Within DFT (r2SCAN), FePt2Ni3 in Pmmm (under an applied pressure of 4 GPa) (remark: doubtful: two programs disagree under PBEsol) is found to have a lattice constant b of 3.496 Å.
Within DFT (r2SCAN), CSe2 (carbon diselenide) in P4_2/mnm (remark: doubtful) is found to have a reciprocal of the direction-averaged inverse hole effective mass of 1.001 mₑ.
Rh2MnIn in P4/mmm (120° spiral magnetic order) was studied in AM05, where its highest spin moment of any atom equals 3.547 μ_B and its energy relative to the solution from a ferromagnetic initial guess equals 31.43 meV per Mn atom.
Within rVV10, C11H17NO3 in P1 is found to have a volume of 8 Å^3/atom. Experiment gives it a volume of 8.79 Å³/atom (150 K, diffraction).